First-principles data

Within r2SCAN, Y6Zn4GaSn (C2/m) is found to have a density of states within about 0.4 eV of the Fermi level of 0.582 states/eV per atom.

ordered Si0.125Ge0.875 (P-4m2) (-2% uniaxial strain parallel to [110]) was studied in GFN1-xTB (tight binding), where its lowest optical phonon at the zone centre (negative if imaginary) equals 53.79 cm⁻¹.

Within PBEsol, vanadium disilicide (VSi2) (P6222) (at the lattice parameters of HfSi2) is found to have a density of states within about 0.2 eV of the Fermi level of 0.688 states/eV per atom.

Within SevenNet-0 (machine-learned potential), Rb3YCl6 (R-3) is found to have a volume of 36.4 Å³ per atom.

Within r2SCAN+SOC, Mg2TiPb (C2/m) is found to have a volume of 20.4 Å³ per atom.

Within PBEsol, Ta5Cu (P2/m) is found to have a volume of 16.8 Å³ per atom.

GaBAsSb (Pmm2) (at 3 GPa) was studied in r2SCAN, where its lattice constant a equals 3.758 Å, its lattice constant b equals 3.807 Å, its lattice constant c equals 5.541 Å, its density equals 5.806 g/cm³, its mean distance to the nearest neighbour equals 2.264 Å and its shortest distance from Sb to its first shell of neighbours equals 2.286 Å.

Within MACE-MPA-0 (machine-learned potential), Hg2Zn3Se4Te (R3m) (P = 6 GPa) is found to have a volume of 25.0 Å³ per atom.

rhombohedral double perovskite Ba2BiSbO6 (ε_biax = +2% in the (0001) plane) was studied in PBEsol+D3(BJ), where its volume equals 15.9 Å³ per atom. When unstrained Ba2BiSbO6 (R-3) is measured, the volume is 15.66 Å³/atom (diffraction).

Within PBEsol, Ti2MoZr6N3 (C2/m) (-1% uniaxial strain along [010]) (remark: without LO-TO splitting) is found to have a top optical phonon of 697 cm⁻¹.

VRu2Zn (P4/mmm) was studied in LDA (remark: doubtful: the differences between the cells may be largely numerical noise or rounding; without LO-TO splitting), where its top optical phonon equals 264 cm⁻¹.

ordered Mg0.2Zn0.8O (I-4m2) was studied in PET-MAD-S 1.6 (machine-learned potential), where its elastic constant C44 equals 69.61 GPa, its Poisson's ratio (Hill average) equals 0.366, its longitudinal speed of sound in a polycrystal equals 6.186 km/s, its transverse speed of sound in a polycrystal equals 2.844 km/s and its elastic Debye temperature equals 419.0 K.

LiNiBr4 (I-4) was studied in LDA, where its net moment equals 0.00 μB per atom.

Within DD-r2SCANH, antimony sulfobromide (SbSBr) (C2/m) (P = 4 GPa) is found to have a calculated smallest direct gap of 2.327 eV. Experimentally, SbSBr (Pnma) at ambient pressure has a band gap of 2.22 eV.

Within r2SCAN-L, Ni2PdO4 (Cmmm) is found to have a largest spin moment on one atom of 1.508 μB.

Within optB86b-vdW, MgY3N (Pm-3m) (+3% biaxial strain in the (001) plane) is found to have an energy relative to the unstrained cell of 15.74 meV/atom and a mean in-plane stress, positive in tension of 3.479 GPa.

Ga3AsSb2 (P3m1) was studied in PET-OMAD-S (machine-learned potential), where its volume equals 26.6 Å³ per atom.

Y2BiSbTe6 (Pm) was studied in PBEsol, where its energy of formation equals -0.74 eV per atom.

Ti3Pt (Pm-3n) (P = 3 GPa) was studied in HSE06, where its calculated band gap equals 0.00 eV. As measured, Ti3Pt (Pm-3n) at ambient pressure has a band gap of 0 eV (a metal, no gap).

Within PBEsol+D3, Li2TlGaTe4 (I-4) (+1% uniaxial strain parallel to [001]) is found to have a calculated smallest direct gap of 1.041 eV.

Within HSE06, Hg3SeTe2 (Imm2) (remark: doubtful: it includes the strain energy of another functional's geometry) is found to have an energy of formation of -0.28 eV per atom.

chalcopyrite CuGaSe2 (I-42d) (+0.5% biaxial strain in the (100) plane) was studied in HISS, where its volume equals 21.9 Å³ per atom. Experiment gives unstrained CuGaSe2 (I-42d) a volume of 21.76 Å³/atom (293 K, diffraction).

Within r2SCAN, Mg3ZnO4 (Pm-3m) (-1% biaxial strain in the (001) plane) is found to have a density of 4.531 g/cm³, a mean distance to the nearest neighbour of 2.088 Å, a shortest distance from O to its first shell of neighbours of 2.088 Å, a longest distance from O to its first shell of neighbours of 2.125 Å and a strain normal to the (001) plane of 0.767 %.

Within SevenNet-l3i5 (machine-learned potential), Na4Br2IClF4 (Amm2) is found to have an energy of formation of -1.80 eV per atom.